First-principles data

Compound  Space group  Functional  Volume [Å³ per atom]  experiment
MgV2O4  P1  r²SCAN+U  11  MgV2O4 (Fd-3m): volume 10.66 Å³/atom (diffraction)
RbYbFeSe3  Cmcm  r²SCAN+rVV10  28  -
La<sub>2</sub>MgCoAl  P4/mmm, no. 123  DFT (r2SCAN)  27  -
Ta<sub>2</sub>Pd<sub>3</sub>Pt<sub>4</sub>  C2/m, no. 12  DFT (r2SCAN)  15  -
CuAuF<sub>5</sub>  C2/c, no. 15  r²SCAN+U+rVV10  13  CuAuF5 (P-1): volume 13.74 Å³/atom (diffraction)
Mg<sub>2</sub>Hg<sub>2</sub>IO<sub>6</sub>  C2/m, no. 12  DFT (r2SCAN)  16  -
K<sub>2</sub>PbUBr<sub>8</sub>  P2/m, no. 10  r²SCAN+U  40  -
Tm<sub>2</sub>In  P6<sub>3</sub>/mmc, no. 194  DFT (r2SCAN)  27  volume 26.58 Å³/atom (diffraction)
Rb2NaI3  Immm  r²SCAN+rVV10  43  -
YZr3Fe8  R3m  DFT (r2SCAN)  15  -
RhAuZn2  P4/mmm  DFT (r2SCAN)  14  -
Ca<sub>5</sub>Al<sub>2</sub>  Ibam, no. 72  DFT (r2SCAN)  32  -